Computed values

KAgO2 [#47] was studied in TASK, where its computed electronic band gap equals 1.30 eV. Within DFT-PBEsol, Ge6SSe2Te3 [#12] (at 0.5 GPa) (remark: doubtful: the gap is so narrow that the bands may be crossed or inverted) is found to have a computed electronic band gap of 0.06 eV. Zr4CrN5 [#166] was studied in MS2, where its computed electronic band gap equals 0.00 eV. Within LDA+SOC, CePt2Al3 [#191] is found to have a computed electronic band gap of 0.00 eV. Bi2Sb2STe5 [P2/m] was studied in TASK, where its computed electronic band gap equals 0.67 eV. Within DFT-HSE06, PtPd [#59] is found to have a computed electronic band gap of 0.00 eV. Sc2HfZr3Zn6 [#107] (-1% biaxial strain in the (001) plane) was studied in r2SCAN+SOC, where its computed electronic band gap equals 0.00 eV. Within r2SCAN+D3(BJ), C7H4Cl2O [#4] (+1.5% biaxial strain in the (001) plane) is found to have a computed electronic band gap of 2.89 eV. ZrTiVTe6 [#8] was studied in rVV10 (remark: not the ground state), where its computed electronic band gap equals 0.00 eV. C17H10FN3O2 [#2] was studied in DD-r2SCANH, where its computed electronic band gap equals 4.19 eV. PbSnO3 (lead metastannate) [#140] was studied in DFT-PBEsol, where its computed electronic band gap equals 1.61 eV. Experiment gives PbSnO3 (Fd-3m) a band gap of 2.8 eV (powder, UV-vis diffuse reflectance). Within Hartree-Fock, GaAlSe2 [#140] (+1% biaxial strain in the (001) plane) is found to have a computed electronic band gap of 5.36 eV. scheelite lutetium niobate [#88] (+2.4% biaxial strain in the (001) plane, other dimensions held) was studied in DFT-HSE06, where its computed electronic band gap equals 5.41 eV. Within DFT-PBEsol, W2Ag4CuNi [#129] is found to have a computed electronic band gap of 0.00 eV. Pb4Sn2Se5Te [P3m1] (+1.2% shear strain between [1-100] and [11-20]) was studied in HISS, where its computed electronic band gap equals 0.35 eV. SrTi3O7 [#11] was studied in GW (G₀W₀@HSE06), where its computed electronic band gap equals 4.73 eV.